Formula; Space group; Case; observed; Functional; Remark; Result
boron nitride (BN); P-6m2; isolated sheet, 1 layer; BN (cubic, F-43m): electron affinity = -0.3 eV; DFT-LDA; -; electron affinity 1.5 eV
epsilon-hafnium dihydride; -; -; -; r²SCAN+rVV10; -; density of states within about 0.4 eV of the Fermi level 0.183 states/eV per atom
Zn3S2Se; P2_1; neutral missing S atom (site 2 of 2), 24-atom cell, from the pure elements; -; revTPSS; doubtful: it includes the strain energy of another functional's geometry; defect formation energy 3.5 eV
InScO3(11-20) surface; P3m1; 8.4 Å film; -; HSE; -; calculated smallest direct gap 3.632 eV
TaMoSe4; Cm; sheet, 2 layers; -; PBE+D3(BJ); -; cleavage energy 0.6 J/m2
body-centered cubic molybdenum(001) surface; -; 11.0 Å film; Mo (bcc, Im-3m): mean surface energy = 2.2 J/m²; r²SCAN; -; surface energy 3.5 J/m2
delafossite LaCuO2; R-3m; (11-20) surface, 5.8 Å film; -; GGA-PBE; -; ionization energy 3.3 eV
ordered Sn0.5Ge0.5Se(110) surface; Cmc2_1; 4.2 Å film; -; GGA-PBE; -; ionization energy 5.4 eV
ordered Mg0.5Zn0.5O(11-20) surface; P3m1; 6.5 Å film; -; MACE-MPA-0+D3(BJ) (machine-learned potential); -; surface energy 1.5 J/m2
NbSSe; -; neutral S vacancy in a sheet, 36-atom cell; -; GGA-PBE; doubtful; work function 5.4 eV
In3Sn; Cmmm; Zn atom occupying an In lattice site (next to 10 In and 2 Sn), 1 in 24; -; r²SCAN; doubtful: it includes the strain energy of another functional's geometry; substitution energy 0.4 eV
tantalum monoboride (TaB); -; (001) thin film, about 8 Å thick, with Nb for the outermost Ta; -; GGA-PBEsol; doubtful; density of states within about 0.2 eV of the Fermi level 0.279 states/eV per atom
Bi3Se4; R-3m; -; volume = 29.67 Å³/atom (diffraction); DFT-LDA; -; volume 27 Å³/atom
WPb2(0001) surface; P6_222; 10.1 Å film; -; GGA-PBE; -; density of states within about 0.2 eV of the Fermi level 0.926 states/eV per atom
ordered Cs0.5Rb0.5CuO2(010) surface; Amm2; 10.2 Å film; -; rSCAN; -; calculated band gap 0.8 eV
ordered Zn0.25Cd0.75O; P-43m; -; Zn0.25Cd0.75O (alloy, Fm-3m): optical gap = 2.8 eV; r²SCAN; -; calculated band gap 0.2 eV